LDA gives KHCl2 in I4/mcm (remark: without LO-TO splitting) an ω$_{max}$(Γ) of 1275 cm⁻¹.

SG4 predicts that Sc3Cu2Hg in P4/mmm has a volume of 18.1 A^3/atom.

SCAN+rVV10 gives HfSSe in P63mc a formation energy of -1.65 eV per atom.

LDA predicts that WRuIr2O8 in Cmm2 (+2% uniaxial strain along [100]) has a near-Fermi-level density of states (DOS, window half-width ≈ 0.4 eV) of 0.507 states/eV per atom.

HSE06 gives V$_{6}$CoSi$_{7}$ in No. 123 a near-Fermi-level density of states (DOS, window half-width ≈ 0.4 eV) of 0.523 states/eV per atom.

SevenNet-l3i5 (machine-learned potential) predicts that TiPdAu in No. 107 (-3% uniaxial strain along [110]) has a volume of 16.3 A^3/atom.

r2SCAN predicts that AuCuS in No. 63 (on the lattice of AgCuS) has a mean nearest-neighbor separation of 2.294 Å and a ⟨d$_{NN}$⟩ (Au site, 2-fold coordination) of 2.356 Å.

PBEsol predicts that δ-tantalum nitride in No. 225 has a bulk modulus of 359 GPa. As measured, TaN (P-6m2) has a bulk modulus of 369 GPa (powder, synchrotron XRD in a diamond anvil cell to 41 GPa).

PBEsol gives Ti$_{3}$RuCoCu in No. 139 (I4/mmm order with 80% unlike pairs) a density of 7.466 g cm⁻³, a mean nearest-neighbor separation of 2.588 Å, a lattice parameter along the a axis of 4.212 Å and a c-axis length of 18.41 Å.

PET-MAD-S 1.6 (machine-learned potential) gives In$_{5}$GaSb$_{6}$ in No. 21 a volume of 33.9 A^3/atom.

r2SCAN gives D019 Fe$_{3}$Ga in No. 194 (spins up-up-down) a net magnetization of 0.53 μB/atom.

r2SCAN gives Al4GeO4 in Cmc21 (remark: doubtful) a direction-averaged hole mass m$_{h}$ (harmonic mean) of 4.292 m₀.

r2SCAN predicts that MgY$_{2}$Ni$_{4}$Si$_{3}$ in No. 115 has a density of 5.631 g cm⁻³, a mean nearest-neighbor separation of 2.460 Å, a lattice parameter along the a axis of 3.990 Å, a c-axis length of 9.654 Å and a mean first-shell distance at the Si site of 2.343 Å.

vdW-DF2 gives InGaAl2BP5 in Cm a direction-averaged hole mass m$_{h}$ (harmonic mean) of 0.431 m₀.

r2SCAN predicts that AuCu$_{3}$Sn$_{4}$ in No. 164 (+1% uniaxial strain along [11-20]) has a volume of 19.7 A^3/atom.

r2SCAN predicts that Ba2NiP2 in I4/mmm (at 2 GPa) has a dilatation ΔV/V of -5.349 %.

BEEF-vdW predicts that RaPdCl$_{6}$ in No. 166 has a volume of 28.8 A^3/atom.

PBEsol+DMFT gives Fe$_{2}$Co$_{3}$Pt$_{2}$Ni in No. 25 a highest long-lived on-site d-electron moment in the paramagnetic (PM) phase of 2.523 Bohr magnetons and a largest unscreened (instantaneous) d-shell local moment of 2.754 Bohr magnetons.

HSE06 gives FeAl2B2 in P4/mbm (remark: doubtful) a volume of 9.7 A^3/atom.

PBEsol gives TiRu$_{2}$Ni$_{3}$Al$_{4}$ in No. 99 a reflectance at 589 nm of 47.89 %, a 589 nm refractive index of 3.128, a k at 589 nm of 2.640, a 193 nm refractive index of 1.632 and a k at 193 nm of 2.153.

PBE0 gives chalcopyrite CuGaTe2 in I-42d a calculated direct band gap of 1.911 eV. When it is measured, the band gap is 1.23 eV (chalcopyrite).

PBEsol gives Ti$_{6}$Al$_{2}$O in No. 164 (at 3 GPa) a reflectance at 589 nm of 55.78 %, a 589 nm refractive index of 3.149, a k at 589 nm of 3.357, a 193 nm refractive index of 1.496 and a k at 193 nm of 1.915.

HSE06 gives Sr$_{12}$Si$_{3}$GeO$_{4}$ in No. 6 (+3% uniaxial strain along [001], other dimensions held) a calculated E$_{g}$ of 0.99 eV.

HSE06 gives ScHfAu$_{4}$Si$_{2}$ in No. 38 a volume of 17.5 A^3/atom.